DFT results

FeSeS (P2/m), 1 + 1 superlattice
functional: DFT-PBE
volume per atom: 15.5 Å³/atom

Ti2AgCu (P4mm)
functional: WC
near-Fermi-level density of states (DOS, window half-width ≈ 0.4 eV): 0.639 states/eV per atom

Fe2NiB3 (Cmcm)
functional: DFT (LDA)
remark: doubtful: it includes the strain energy of another functional's geometry
heat of formation: -0.45 eV/atom

BaSrCd4As4 (P-3m1), 2 + 2 superlattice
functional: DFT-r2SCAN
volume per atom: 26.8 Å³/atom

TiHfCN (P4/mmm)
functional: DFT-PBE
near-Fermi-level density of states (DOS, window half-width ≈ 0.4 eV): 0.310 states/eV per atom

TaNbW2Mo2 (Amm2), 1 + 1 superlattice
functional: DFT-PBE
near-Fermi-level density of states (DOS, window half-width ≈ 0.4 eV): 0.500 states/eV per atom

ZrS2, sheet, two layers, parallel, S over Zr
functional: DFT-r2SCAN
electron affinity: 5.45 eV

BaNiPdAs2 (P2_1/m), 1 + 1 superlattice
functional: DFT-PBEsol
volumetric mass density: 7.325 g/cm³
avg. NN distance rNN: 2.586 Å
cell parameter a: 4.273 Å
lattice constant b: 4.220 Å
lattice parameter c: 11.37 Å
conventional unit-cell parameter β: 90.25 degrees

CuPt (P4/mmm), 1 + 1 superlattice
functional: DFT-PBE
directionally averaged bare plasma frequency: 6.521 eV
bare in-plane plasma frequency ωp,ab: 6.824 eV
unscreened plasma frequency along c: 5.870 eV
mean ρ0 × λ over crystal directions: 7.021 10⁻¹⁶ Ω m²
resistivity–mean free path product in the basal plane: 6.241 10⁻¹⁶ Ω m²
ρλ figure of merit for c-axis transport: 9.358 10⁻¹⁶ Ω m²

Fe2Co3Ni3 (P-4m2)
functional: DFT-PBE
near-Fermi-level density of states (DOS, window half-width ≈ 0.4 eV): 0.879 states/eV per atom
spin polarization P close to the Fermi level: -52.32 %
largest local spin magnetic moment μ_spin: 2.744 μ_B

ZrSnS2Se2 (C2), 1 + 1 superlattice
functional: DFT (LDA)
remark: doubtful
direction-averaged hole mass mh (harmonic mean): 1.155 m0

SnTe2, sheet, two layers, turned 180°, Te over Sn
functional: PBE+D3(BJ)
work function φ: 4.91 eV

NaAgCl2 (P4/nmm), 4 + 4 superlattice
functional: DFT-PBEsol
CBM effective mass: 0.44 m0

Ba3SrSb2 (Immm)
functional: MACE-MPA-0 (machine-learned potential)
volume per atom: 42.2 Å³/atom

ZrTiSiGe (P2_1), 2 + 2 superlattice
functional: DFT-PBE
mean separation ⟨d⟩ between silicon and its 9 closest neighbors: 2.678 Å
mean separation ⟨d⟩ between germanium and its 9 closest neighbors: 2.721 Å

SnSiGe (Pmma), 1 + 1 superlattice
functional: DFT-PBE
volume per atom: 26.3 Å³/atom

MoVSe4 (P-6m2)
functional: LDA (VWN)
largest local spin magnetic moment μ_spin: 0.447 μ_B

TiSnS2Se2 (P3m1)
functional: PBE+D3(BJ)
heat of formation: -0.83 eV/atom

ZrSSe (P3m1)
functional: PBE+D3(BJ)
theoretical VBM–CBM gap: 0.41 eV
experiment: ZrSSe (P-3m1): band gap = 1.46 eV (single crystal, n-type, approximate)

Hf3ZrSiCN2 (Pm), 1 + 1 superlattice
functional: DFT-PBEsol
near-Fermi-level density of states (DOS, window half-width ≈ 0.4 eV): 0.305 states/eV per atom

GaSe, sheet, two layers, turned 180°, Se over a hollow
functional: PBEsol+D3(BJ)
electron affinity: 3.84 eV

Cu4O2SeS (P2), 1 + 1 superlattice
functional: DFT-PBEsol
mean separation ⟨d⟩ between selenium and its 4 closest neighbors: 2.322 Å
mean separation ⟨d⟩ between sulfur and its 4 closest neighbors: 2.276 Å

Al2SeS, sheet
functional: r2SCAN+D3(BJ)
heat of formation: -0.88 eV/atom

Ga2NP (Pmn2_1)
functional: PET-OMAD-S (machine-learned potential)
volume per atom: 15.2 Å³/atom

Mo (Im-3m)
functional: SCAN
near-Fermi-level density of states (DOS, window half-width ≈ 0.4 eV): 0.579 states/eV per atom
directionally averaged bare plasma frequency: 8.769 eV
mean ρ0 × λ over crystal directions: 6.215 10⁻¹⁶ Ω m²
experiment: plasma energy = 5.78 eV (from infrared Drude fit, optical); Mo (Im-3m): product of resistivity and mean free path = 7.7 10⁻¹⁶ Ω m² (film, 295 K, by Fuchs' model, Fuchs-Sondheimer fit of resistivity against thickness)

WSSe, sheet
functional: DFT-PBE
remark: doubtful
ionisation energy: 4.97 eV

tungsten disulphide, sheet, two layers, turned 180°, S over a hollow
functional: DFT-HSE06
ionisation energy: 5.70 eV

PbSb2Te4, sheet, two layers, parallel, Te over Te
functional: DFT-PBE
electron affinity: 4.31 eV

PdRuCo8 (P2/m), 1 + 1 superlattice
functional: DFT-PBEsol
theoretical VBM–CBM gap: 0.00 eV

Ga2AlInO6 (Pm), 2 + 2 superlattice
functional: DFT-PBEsol
heat of formation: -2.10 eV/atom

GeBiSbTe4, sheet, two layers, parallel, Te over Te
functional: DFT (LDA)
remark: doubtful
electron affinity: 5.42 eV

CdCl2, sheet, two layers, turned 180°, Cl over a deeper Cl
functional: r2SCAN+rVV10
electron affinity: 3.99 eV